DFT results

Mg1 S2 Se2 Zn3 [No. 38] / DFT-r2SCAN / lowest optical phonon at the zone centre (negative if imaginary) 60.37 cm⁻¹ / mean lattice thermal conductivity at 300 K 12.57 W/(m K) / mean lattice thermal conductivity at 300 K with a single isotope of each element 13.13 W/(m K)
Ir1 Si1 Ta1 [No. 216], [111] axis strained uniaxially by -1.5% / DFT-r2SCAN / lattice constant a 5.909 Å / density 12.92 g/cm³ / mean distance to the nearest neighbour 2.537 Å / shortest distance from Ta to its first shell of neighbours 2.544 Å / longest distance from Ta to its first shell of neighbours 2.564 Å / mean transverse strain 0.430 %
TiTaCuC [R3m] / DFT-PBEsol / resistivity times mean free path, ρλ (mean over directions) 24.19 10⁻¹⁶ Ω m² / resistivity times mean free path, ρλ (in the basal plane) 21.27 10⁻¹⁶ Ω m² / resistivity times mean free path, ρλ (along c) 33.32 10⁻¹⁶ Ω m² / Poisson's ratio (Hill average) 0.379
Si [Ia-3], at 1.5 GPa / TPSS / volume 17.9 Å³ per atom; vs experiment: Si (Ia-3) at ambient pressure: volume 18.26 Å³/atom (diffraction)
gamma-InSe, strained +3.38% in shear between [1-100] and [11-20] / evGW@r2SCAN / theoretical smallest direct gap 1.525 eV; vs experiment: unstrained InSe (rhombohedral, R3m): smallest direct gap 1.35 eV
Al2 Ga3 P2 Sb3 [No. 160], strained +4.5% in shear between [11-20] and [1-100] / HISS / theoretical band gap 0.64 eV
Ca1 Ga2 O4 [No. 63] / DFT (LDA) / hole mass (harmonic mean over directions) 1.153 m_e
In3Ga2AlAs6 [C222] / PET-OMAD-S (machine-learned potential) / bulk modulus 59 GPa
Al3 La1 Pt4 [No. 166] / PET-OMat-S (machine-learned potential) / bulk modulus 129 GPa
cassiterite (SnO2), [100] axis strained uniaxially by +1.2% / DFT-r2SCAN / lattice constant c 3.195 Å / density 6.881 g/cm³ / mean distance to the nearest neighbour 2.064 Å / shortest distance from Sn to its first shell of neighbours 2.064 Å / longest distance from Sn to its first shell of neighbours 2.066 Å / mean transverse strain -0.447 %; vs experiment: unstrained SnO2 (P42/mnm): a = 4.72, c = 3.17 Å, density 7 g/cm³ (288 to 298 K)
Bi1 Hg1 Na1 Sr1 [No. 216] / DFT (LDA) / volume 28.0 Å³ per atom
Rh1 Ru2 [No. 139] / WC / volume 13.6 Å³ per atom
ScTiP2 [P4/mmm] / RPA@r2SCAN / formation energy -1.33 eV per atom
Ag1 Ba1 Ir1 Ni1 [No. 160] / MACE-MPA-0 (machine-learned potential) / formation energy 0.03 eV per atom
Mn1 Te4 Ti1 [No. 164], at a pressure of 0.5 GPa / rVV10 (remark: without LO-TO splitting) / highest zone-center phonon 261 cm⁻¹
Ag2 Li2 P2 Sr1 [No. 166] / DFT-HSE06 / theoretical smallest direct gap 1.201 eV
Nb1 O6 Sc1 Sr2 [No. 12] / DFT-r2SCAN / volume 13.2 Å³ per atom
Bi2 Se3 [No. 11] / PET-OMAD-S (machine-learned potential) / formation energy -0.38 eV per atom; vs experiment: Bi2 Se3 (R-3m): formation enthalpy -139 kJ/mol (at 298 K, by electromotive force measurements)
Se2 Te1 [No. 166], [1-100] axis strained uniaxially by +0.5% / rev-vdW-DF2 / volume 27.9 Å³ per atom
Al6 Fe1 Ga2 [No. 189] / HISS (remark: without LO-TO splitting) / highest zone-center phonon 323 cm⁻¹
Mg1 O2 V1 [No. 12] / PBEsol+U (remark: doubtful) / hole mass (harmonic mean over directions) 3.232 m_e
Al1 Mg4 [No. 87] / DFT (LDA) / theoretical band gap 0.00 eV
Au1 Ni2 Y3 [No. 123] / MACE-MPA-0 (machine-learned potential) / volume 20.9 Å³ per atom
ZrNiAgAl [P-3m1] / DFT-r2SCAN / phonon-limited resistivity at 300 K 35.6 μΩ cm